At the PBEsol level, triclinic Zr$_7$As$_4$O$_8$ in P$\bar{1}$, #2 shows an average volume per atom of 16.4 Å³ per atom.
At the PET-OMAD-S (machine-learned potential) level, stannite Cu$_2$CdSnTe$_4$ (biaxial ε$_∥$ = +2.4%, (001) plane) shows an energy relative to the unstrained structure of 4.827 meV atom⁻¹ and a mean in-plane normal stress in the tension-positive convention of 1.091 GPa.
According to r2SCAN+D4, cubic KCdF$_3$ has a m$_e$* of 0.47 m_0.
According to PBEsol, rhombohedral SnSi$_4$Ge$_5$ in R3m, #160 has a heat of formation of 0.05 eV/atom.
According to PBE, perovskite Ti$_3$AlC has a heat of formation of -0.62 eV/atom.
At the PBEsol level, rhombohedral Pb$_4$S$_3$Se in R$\bar{3}$m, #166 (biaxial ε$_∥$ = -4.5%, (0001) plane) shows an energy relative to the unstrained structure of 27.99 meV atom⁻¹ and a mean in-plane normal stress in the tension-positive convention of -3.799 GPa.
According to PBEsol, cubic Ni$_2$ZnCu in Fm$\bar{3}$m, #225 has a ⟨v$_F$⟩ of 6.001 10⁵ m/s, a Hill shear modulus of 63.43 GPa, a Young's modulus (Voigt–Reuss–Hill average) of 170.7 GPa, a C$_{11}$ of 208.8 GPa, a C$_{12}$ of 171.3 GPa and a C$_{44}$ of 134.4 GPa.
According to PBEsol, monoclinic Au$_4$Ag in C2/m, #12 (uniaxially strained by +1.5% along [010], zero transverse strain) has an avg. NN distance r$_{NN}$ of 2.866 angstrom, a smallest first-neighbour distance of gold of 2.860 angstrom and a distance from Au to its farthest first-shell neighbor of 2.930 angstrom.
According to PBE, Be8NiZn4 in I4/mmm has a net spin moment of 0.00 Bohr magnetons per atom.
At the PBE+D3(BJ) level, Sb2Se2Te in R-3m shows a lattice parameter a of 4.109 angstrom, a lattice parameter c of 28.58 angstrom, a crystal density of 6.306 g/cm³, an avg. NN distance r$_{NN}$ of 2.880 angstrom, a smallest first-neighbour distance of antimony of 2.817 angstrom and a distance from Sb to its farthest first-shell neighbor of 3.133 angstrom. Measurements on it find a = 4.115 Å (tetradymite type).
According to PET-OMat-S (machine-learned potential), rhombohedral TaCrC$_2$ in R$\bar{3}$m, #166 (remark: without LO-TO splitting) has a top zone-centre optical mode of 657 cm^-1.
At the PBE0 level, trigonal CsTlTiF$_6$ in P3m1, #156 (under uniaxial strain of -3% in the [11$\bar{2}$0] direction) shows a calculated smallest direct gap of 6.083 eV.
According to r2SCAN, cubic NbMnCoAl in F$\bar{4}$3m, #216 has an incompressibility of 217 GPa.
According to PBE, gray tin (Sn) (external pressure of 1.5 GPa) has a calculated band-gap energy of 0.00 eV. Experimentally, Sn (α, Fd-3m) at ambient pressure has a band gap of 0.0 eV (0 K).
At the PBEsol level, BSnN2Cl in I-4m2 shows a crystal density of 4.790 g/cm³, an avg. NN distance r$_{NN}$ of 1.784 angstrom, a lattice parameter a of 3.859 angstrom, a lattice parameter c of 8.985 angstrom and a mean Sn-site bond distance (CN = 4) of 2.125 angstrom.
According to HSE06@PBE, rock salt RbBr (under uniaxial strain of -2% in the [001] direction) has a calculated smallest direct gap of 5.469 eV. When unstrained RbBr (Fm-3m) is measured, the band gap is 7.5 eV (at an uncertain temperature).